Computed values

LDA predicts that NbIr3 in P63/mmc has a density of states within about 0.4 eV of the Fermi level of 0.429 states/eV per atom. vdW-DF-cx gives CuPtF6 in R-3 a density of states within about 0.2 eV of the Fermi level of 0.680 states/eV per atom, a spin polarisation near the Fermi level of -99.88 % and a largest spin moment on one atom of 0.662 μB. r²SCAN+rVV10 predicts that SnSbTe3 in P21/m has a mean distance from the Sn site to its 6 nearest neighbours of 3.063 Å. LDA gives KCoSe2 in R3m a lowest optical phonon at the zone centre (negative if imaginary) of 108.8 cm⁻¹. vdW-DF-cx predicts that PtS2Cl2 in C2/m (+2.4% [010] uniaxial strain) (remark: without LO-TO splitting) has a top optical phonon of 439 cm⁻¹. EAM (force field) predicts that WAl5 in R32 ([1-100] axis strained by +3.6%, remaining dimensions unchanged) (remark: doubtful: it relaxed to a cell whose proportions differ from the given one's by over 8%; without LO-TO splitting) has a top optical phonon of 259 cm⁻¹. LDA gives In4GaP5 in I-4 (-4.5% [100] uniaxial strain) a calculated band gap of 0.56 eV. Experiment gives unstrained Ga0.2In0.8P (alloy, F-43m) a band gap of 1.54 eV (single crystal, 300 K, direct, absorption). HSE06 gives In4Sb3P in Cm (using the In4As3P cell parameters) a calculated smallest direct gap of 0.777 eV. r2SCAN predicts that Au4In2Sn3BiSb2 in I-42m has a density of states within about 0.4 eV of the Fermi level of 0.408 states/eV per atom, a highest zone-centre vibration of the computed cell of 140.1 cm⁻¹ and an energy of mixing from Au2InSn2Sb and Au2InBi2Sb in the P-4m2 structure of -2.713 meV/atom. r2SCAN predicts that ScLaZnIn in F-43m has an energy of formation of -0.42 eV per atom. r²SCAN0 predicts that SrMg5Bi4 in P-3m1 has a calculated band gap of 1.50 eV. LDA predicts that LaTeF in P-6m2 (remark: without LO-TO splitting) has a top optical phonon of 277 cm⁻¹. PBEsol predicts that Cs2SnCl4I2 in I4/mmm has an elastic Debye temperature of 112.5 K. rev-vdW-DF2 gives CsCl-type ruthenium aluminide (-2.4% [001] uniaxial strain) a density of states within about 0.2 eV of the Fermi level of 0.783 states/eV per atom, a mean Fermi velocity of 5.611 10⁵ m/s, a Drude plasma energy (mean over directions) of 7.861 eV, a Drude plasma energy (in the basal plane) of 7.817 eV, a Drude plasma energy (along c) of 7.949 eV and a resistivity times mean free path, ρλ (mean over directions) of 5.555 10⁻¹⁶ Ω m². PET-MAD-S 1.6 (machine-learned potential) predicts that MgSiSb2 in Cm has a volume of 30.3 Å³ per atom. PBEsol gives MoAu2Cu in P4mm an elastic constant C33 of 226.8 GPa, an elastic constant C44 of 58.42 GPa, a Drude plasma energy (mean over directions) of 5.383 eV, a Drude plasma energy (in the basal plane) of 6.033 eV, a Drude plasma energy (along c) of 3.762 eV and a resistivity times mean free path, ρλ (mean over directions) of 10.31 10⁻¹⁶ Ω m². SCAN gives NaGaGeS4 in I-4 a mean electron mass of 0.48 electron masses. MS-B86bl gives In2SnBi2 in C2/m (remark: doubtful) a density of states within about 0.2 eV of the Fermi level of 0.451 states/eV per atom. OFR2 gives Sc2TiB6 in P6/mmm a calculated band gap of 0.00 eV. PBEsol predicts that lithium zinc phosphide (LiZnP) in P4/nmm (remark: doubtful) has a mean electronic relative permittivity of 10.28 and a long-wavelength refractive index (mean over directions) of 3.207. PBEsol predicts that SrPbSn2O6 in R3 has a transverse speed of sound in a polycrystal of 2.376 km/s and an elastic Debye temperature of 321.9 K. r2SCAN predicts that In5Al2As4P3 in R3m (+6.75% shear strain between [1-100] and [0001]) has a calculated band gap of 0.68 eV. PET-MAD-S 1.6+D3(BJ) (machine-learned potential) predicts that antifluorite Na2S in Fm-3m has a volume of 22.3 Å³ per atom. Measurements on it find a volume of 23.39 Å³/atom (diffraction). optB86b-vdW predicts that Y2CuAgSn in Pm has a calculated band gap of 0.00 eV. HSEsol predicts that K3O4Br in I4/mmm has a density of states within about 0.2 eV of the Fermi level of 1.172 states/eV per atom. PET-OMat-S (machine-learned potential) predicts that BaPdSiGe2 in I4mm has a volume of 21.6 Å³ per atom. PET-OMat-S (machine-learned potential) predicts that CsBe4P3 in P4/mmm has an elastic constant C44 of 29.49 GPa, a Poisson's ratio (Hill average) of 0.203, a longitudinal speed of sound in a polycrystal of 5.689 km/s, a transverse speed of sound in a polycrystal of 3.473 km/s and an elastic Debye temperature of 442.4 K. PBEsol predicts that rhombohedral molybdenum diboride has a lowest optical phonon at the zone centre (negative if imaginary) of 193.9 cm⁻¹. PBEsol predicts that TaIrRhZn in I-4m2 (+1.5% [001] uniaxial strain) has a density of states within about 0.2 eV of the Fermi level of 0.318 states/eV per atom, a mean Fermi velocity of 6.985 10⁵ m/s, an energy relative to the unstrained cell of 1.812 meV/atom and a uniaxial stress, positive in tension of 2.474 GPa. PBEsol gives La3YS6 in P3m1 a volume of 24.8 Å³ per atom. HSE12 predicts that LuAuSi in P63/mmc has a calculated band gap of 0.00 eV. PBEsol gives BeMg2Zn2Te5 in R3m (remark: without LO-TO splitting) a top optical phonon of 469 cm⁻¹.